First-principles data

PBEsol run on Co4 Nb2 Si3 (P-3m1) finished: enthalpy of formation = -0.34 eV atom⁻¹
MACE-MPA-0 (machine-learned potential) run on In1 O6 Sc2 Ti1 (R3) finished: minimum optical phonon frequency ω_min at the Γ point (imaginary modes negative) = 141.8 cm^-1
GAM run on Cs3 H6 Rh1 (Fm-3m) finished: mean atomic volume = 20.5 A^3/atom
r2SCAN-L run on hexagonal Cr2N, uniaxial strain ε = +1% along [1-100] finished: mean atomic volume = 9.6 A^3/atom; vs measured: unstrained Cr2N (P-31m): volume 9.97 Å³/atom (diffraction)